r2SCAN+D3(BJ) gives trigonal MoSeTe in P-3m1 a computed bandgap energy of 0.57 eV.
HSE06@PBE gives AlInPAs in Cm a computed bandgap energy of 1.98 eV.
optB86b-vdW predicts that monoclinic TiTaGe2Si2 (100) in C2 (8.6 Å slab) has a computed bandgap energy of 0.00 eV.
GGA-PBEsol predicts that monoclinic Ta3NbN4O4 in Cm has a computed bandgap energy of 2.00 eV.
revTPSS predicts that a freestanding sheet of rhombohedral BiI3 (2 layers thick) has a computed bandgap energy of 2.64 eV. Experimentally, BiI3 (6-layer polytype, R-3) has a band gap of 2.8 eV (film, 1 layer, scanning tunnelling spectroscopy).
GGA-PBEsol gives orthorhombic ScGe (001) in Cmcm (11.2 Å slab) a computed bandgap energy of 0.00 eV.
TPSS predicts that trigonal Pb2SSe (11-20) in P3m1 (6.3 Å slab) has a computed bandgap energy of 0.55 eV. As measured, bulk PbS0.5Se0.5 (alloy, Fm-3m) has a band gap of 0.33 eV (300 K).
PBE+D3(BJ) gives a thin (001)-oriented layer of BaAgO2 (with a thickness of about 9 Å, orientation given in the ordered crystal's own axes) a computed bandgap energy of 0.87 eV.
GGA-PBE predicts that monoclinic VSnSe4 in P2/m has a computed bandgap energy of 0.00 eV.
HSE06@PBE gives skippenite (Bi2Se2Te) a computed bandgap energy of 0.95 eV. In the lab, Bi2Se2Te (alloy, R-3m) shows a band gap of 0.25 eV (ARPES at 10-80 K).
HSE predicts that trigonal ZnHgSTe in P3m1 has a computed bandgap energy of 0.51 eV.
GGA-PBEsol gives cubic IrSi in P213 a computed bandgap energy of 0.00 eV.
GGA-PBE gives chalcopyrite CuInS2 (110) in I-42d (3.9 Å slab) a computed bandgap energy of 1.40 eV. Experimentally, bulk CuInS2 (I-42d) has a band gap of 1.55 eV (bulk).
HSE gives trigonal HfSSe in P3m1 a computed bandgap energy of 1.24 eV.
HSE predicts that beta-CuCl has a computed bandgap energy of 2.47 eV. In the lab, CuCl (γ) shows a band gap of 3.4 eV (direct).
LDA gives orthorhombic PbBr2 in Cmce a computed bandgap energy of 2.23 eV. In the lab, PbBr2 (Pnma) shows a band gap of 4.1 eV (8 K, two-photon excitation spectroscopy).
HSE06@PBE gives the (11-20) surface of wurtzite SiGe in P63mc (5.9 Å film, hydrogen-capped) a computed bandgap energy of 2.84 eV. Experiment gives Si0.5Ge0.5 (alloy, amorphous) an optical gap of 1.45 eV (film, hydrogenated a-Si,Ge:H, about 50 at.% Ge, glow discharge, Tauc plot).
HSE03 predicts that cubic AlP has a computed bandgap energy of 2.12 eV. When it is measured, the band gap is 2.5 eV (4 K, excitonic edge of the indirect gap).
GGA-PBE gives orthorhombic GeSiO4 (010) in Cmmm (12.4 Å slab) a computed bandgap energy of 2.09 eV.
rev-vdW-DF2 gives rhombohedral Ge2ScBiSb2Te8 in R3m a computed bandgap energy of 0.16 eV.
GGA-PBEsol gives a freestanding sheet of rhombohedral GeBi2Te4 in R-3m (1 layer thick) a computed bandgap energy of 0.93 eV. As measured, bulk GeBi2Te4 (trigonal, R-3m) has a band gap of 0.19 eV.
PBE0@PBE gives monoclinic CsBSe3 (001) in P21/c (5.9 Å slab) a computed bandgap energy of 3.36 eV.
GGA-PBE gives orthorhombic Ti3WCN in Imm2 a computed bandgap energy of 0.00 eV.
HSE predicts that a thin (110)-oriented layer of YScInN3 (approximately 10 Å thick) has a computed bandgap energy of 1.61 eV.
GGA-PBE predicts that monoclinic CsRbLu2Se4 (010) in C2/m (8.4 Å slab) has a computed bandgap energy of 2.10 eV.
rVV10 predicts that trigonal TiMoN2 (10-10) in P-3m1 (4.9 Å slab) has a computed bandgap energy of 0.00 eV.
GGA-PBEsol predicts that trigonal In2GaN2As (11-20) in P3m1 (3.6 Å slab) has a computed bandgap energy of 1.46 eV.
LDA predicts that MnP-type NiSi (001) (13.7 Å slab) has a computed bandgap energy of 0.00 eV. Measurements on bulk NiSi (Pnma) find a band gap of 0 eV (a metal, no gap).
HSE06@PBE predicts that diamond cubic Si (110) (hydrogen-terminated film, 3.9 Å thick) has a computed bandgap energy of 2.87 eV. In the lab, bulk Si (cubic, Fd-3m) shows a band gap of 1.12 eV (298 K).
r2SCAN+SOC predicts that trigonal PdPtSbI (11-20) in P3m1 (8.5 Å slab) has a computed bandgap energy of 0.00 eV.
HSE06@PBE gives trigonal Cd2SSe in P3m1 a computed bandgap energy of 1.55 eV.
r²SCAN gives rhombohedral In3GaSe6 in R3 a computed bandgap energy of 0.00 eV.